1. orthorhombic NbWMoSi6 [Fmm2, #42]: rev-vdW-DF2 formation energy -0.34 eV/atom
2. tetragonal HfTi4N5 [I4/m, #87], uniaxial strain ∥ [100]: -2.4%: PET-OMat-S (machine-learned potential) volume 10.0 Å³/atom
3. layered perovskite SRO214, biaxial ε∥ = -1.6%, (001) plane: DFT (PBE) lattice constant a 3.820 Å, lattice constant c 13.05 Å, density 5.935 g/cm³, mean distance to the nearest neighbour 2.129 Å, shortest distance from Ru to its first shell of neighbours 1.910 Å, longest distance from Ru to its first shell of neighbours 2.116 Å [lab value: unstrained Sr2RuO4 (K2NiF4 type, I4/mmm): density 5.911 g/cm³; unstrained Sr2RuO4 (body-centred tetragonal K2NiF4 type, I4/mmm): a = 3.87, c = 12.743 Å (powder, 300 K, x-ray diffraction)]
4. hexagonal Ga2TeSe [P6_3mc, #186]: DFT-LDA formation energy -0.40 eV/atom
5. AgBiPCl [Pmn21], +1.5% uniaxial strain along [100]: SevenNet-l3i5+D3(BJ) (machine-learned potential) volume 22.9 Å³/atom
6. Ti2Ru4PtAl3 [R3m], +1.5% uniaxial strain along [0001]: PET-OMat-S (machine-learned potential) volume 14.2 Å³/atom
7. monoclinic Ga3AlO6 [Cm, #8], -1.5% equibiaxial strain in (001), other strain components zero: HSE06@PBE calculated smallest direct gap 4.777 eV [lab value: Al0.5Ga1.5O3 (alloy, monoclinic beta, C2/m): band gap 5.15 eV (film, XPS energy loss onset)]
8. In2GaAlAs3P [Cm], +2.4% biaxial strain in the (001) plane, other dimensions held: DFT (PBEsol) (remark: doubtful: the gap is so narrow that the bands may be inverted) hole mass (harmonic mean over directions) 0.060 m_e
9. hexagonal indium(II) telluride [P-6m2, #187], biaxial ε∥ = -0.75%, (0001) plane: PBE+D4 (remark: without LO-TO splitting) highest zone-center phonon 209 cm-1
10. cubic Mg3P [Pm-3m, #221]: DFT (PBEsol) lowest optical phonon at the zone centre (negative if imaginary) 91.45 cm⁻¹
11. trigonal AuCuIn2 [P-3m1, #164]: revPBE+D3(BJ) volume 20.0 Å³/atom
12. wurtzite MgS [P63mc]: HSE06@PBE calculated band gap 4.36 eV
13. neodymium aluminum oxide perovskite [R-3c, #167]: PET-OMat-S (machine-learned potential) elastic constant C44 112.8 GPa, Poisson's ratio (Hill average) 0.237, longitudinal speed of sound in a polycrystal 7.172 km/s, transverse speed of sound in a polycrystal 4.211 km/s, elastic Debye temperature 627.6 K
14. orthorhombic Ba2GaNbO6 [Pmm2, #25]: WC (remark: doubtful: it includes the strain energy of another functional's geometry) formation energy -2.86 eV/atom
15. InGaN2 [P3m1], +2.4% shear strain between [0001] and [1-100]: DFT-LDA electron effective mass 0.07 m_e
16. monoclinic MgCdB4C4 [P2/m, #10]: SevenNet-0 (machine-learned potential) (remark: without LO-TO splitting) highest zone-center phonon 1116 cm-1
17. tetragonal Ge2Si [I-4m2, #119]: DFT (PBE) volume 22.7 Å³/atom
18. tetragonal lithium nitride hydride [I4_1/a, #88], +2% equibiaxial strain in (100), other strain components zero: PBE0@PBE calculated smallest direct gap 4.088 eV
19. rhombohedral CdZnSiGeO6 [R3, #146]: MACE-MPA-0 (machine-learned potential) (remark: without LO-TO splitting) highest zone-center phonon 706 cm-1
20. hexagonal zinc telluride [P6_422, #181]: AM05 formation energy -0.27 eV/atom [lab value: ZnTe (zincblende, F-43m): formation enthalpy -120.5 kJ/mol (298 K)]
21. NaGaSi2O6 [C2/c], +1.5% uniaxial strain along [100]: DFT (PBE) calculated band gap 4.08 eV
22. orthorhombic TaMo3S8 [Imm2, #44]: rev-vdW-DF2 formation energy -1.07 eV/atom
23. orthorhombic Ta2CN [Pmmm, #47], Pmmm configuration: DFT (PBE) density of states within about 0.4 eV of the Fermi level 0.365 states/eV per atom
24. orthorhombic Fe3CoB4 [Imm2, #44]: MACE-MPA-0 (machine-learned potential) (remark: without LO-TO splitting) highest zone-center phonon 772 cm-1
25. monoclinic In4P3Cl3 [Cm, #8]: DFT (PBE) density 4.055 g/cm³, mean distance to the nearest neighbour 2.503 Å, lattice constant a 14.86 Å, lattice constant b 4.089 Å, lattice constant c 10.12 Å, β of the conventional cell 118.7 °
26. cubic Mn24Co4Al [I-43m, #217]: DFT (PBE) volume 11.0 Å³/atom
27. monoclinic AuAgPb3 [C2, #5], uniaxial strain ∥ [001]: -3%: DFT (PBEsol) volume 25.2 Å³/atom
28. tetragonal TiMoRu2 [P4/mmm, #123]: PET-OMAD-S (machine-learned potential) shear modulus (Hill average) 104.5 GPa, Young's modulus (Hill average) 275.1 GPa, elastic constant C11 414.9 GPa, elastic constant C12 129.3 GPa, elastic constant C13 201.4 GPa, elastic constant C33 355.9 GPa
29. WRuIr2O8 [Cmmm]: PET-OMat-S (machine-learned potential) (remark: without LO-TO splitting) highest zone-center phonon 833 cm-1
30. Sr2NiMoO6 [Fm-3m], +1% biaxial strain in the (001) plane: DFT (PBEsol) volume 12.1 Å³/atom [lab value: unstrained Sr2NiMoO6 (I4/m): volume 12.16 Å³/atom (diffraction)]
31. orthorhombic TlGaPAs [Pmm2, #25], biaxial ε∥ = -1.5%, (001) plane: DFT (PBEsol) longest distance from Tl to its first shell of neighbours 2.643 Å, strain normal to the (001) plane 1.515 %
32. Mn2CuCoGe2 [P-6m2]: DFT (PBE) lattice constant a 4.111 Å, lattice constant c 5.272 Å, density 8.128 g/cm³, mean distance to the nearest neighbour 2.448 Å, shortest distance from Mn to its first shell of neighbours 2.598 Å, longest distance from Mn to its first shell of neighbours 2.724 Å